crystal  space group  theory  remark  formation energy [eV per atom]  experimental value
CdAl  Pm-3m  PBE  doubtful: it includes the strain energy of another functional's geometry  0.25  -
Al3Mn6TiAs3  P-6m2  PBEsol  -  -0.31  -
V4CN3  Pm-3m  TPSS  -  -0.92  -
ZrSn2SiO6  Amm2  PBEsol  doubtful: it includes the strain energy of another functional's geometry  -2.26  -
Ga2MoSc  Pmm2  PET-OMAD-S (machine-learned potential)  -  -0.23  -
PbSi7C8  Pm  PET-OMAD-S+D3(BJ) (machine-learned potential)  -  0.02  -
TcW3  Pm-3n  r2SCAN  -  0.06  -
ordered Mg0.4Zn0.6O  R3m  vdW-DF2  -  -2.41  -
ordered In0.4Ga0.4Al0.2Sb  Imm2  PBEsol+D3(BJ)  doubtful: it includes the strain energy of another functional's geometry  0.00  -
PbSn2Si  R3m  PBEsol  -  0.22  -
V2AlC MAX phase  P63/mmc  PBEsol  -  -0.58  formation enthalpy = -188 kJ/mol (give or take 0.037, at 298 K, from a reaction's equilibrium temperature)
Ni8YLuB8  P-4m2  PBE  -  -0.45  -
Ru3Mn  Pmmm  rSCAN  doubtful  0.07  -
VO2Br  P4/mmm  PBEsol  doubtful: it includes the strain energy of another functional's geometry  -1.69  -
Sc2GeSiO7  Cm  revPBE  doubtful: it includes the strain energy of another functional's geometry  -2.66  -
ZnCo4Fe2Si  R-3m  PBE  doubtful: it includes the strain energy of another functional's geometry  -0.24  -
Al2CoMn  P4/mmm  PBE  -  -0.38  -
Al4N3Sb  P3m1  vdW-DF-cx  doubtful: it includes the strain energy of another functional's geometry  -0.80  -
ordered In0.8Ga0.2P0.4As0.6  R3m  PBE  doubtful: it includes the strain energy of another functional's geometry  -0.22  -
NdCsO2  I4_1/amd  r2SCAN  doubtful: it includes the strain energy of another functional's geometry  -2.20  -
ordered Hf0.5Ti0.5GeO4  C2/m  SevenNet-l3i5 (machine-learned potential)  -  -2.42  -
Cr7W  P2/m  PW91  -  0.11  -
WTiN2  P4/mmm  WC  doubtful: it includes the strain energy of another functional's geometry  -0.95  -
ordered Ta0.25Nb0.75P  Pmm2  PBEsol  doubtful: it includes the strain energy of another functional's geometry  -1.08  -